Simulation summary

According to DFT (r2SCAN), Na2MnAs (P4/nmm) has a V/N of 24.6 Å³ per atom.

According to DFT (r2SCAN), Eu2LuBe2Si4 (Amm2) has a V/N of 18.7 Å³ per atom.

According to DFT (r2SCAN), cubic NaCuSe (F4̄3m) has a V/N of 18.4 Å³ per atom. As measured, NaCuSe (P4/nmm) has a volume of 19.11 Å³/atom (diffraction).

According to DFT (r2SCAN), cubic CsBiF₆ (Fm3̄m) has a V/N of 31.0 Å³ per atom. In the lab, CsBiF6 (R-3) shows a volume of 18.78 Å³/atom (diffraction).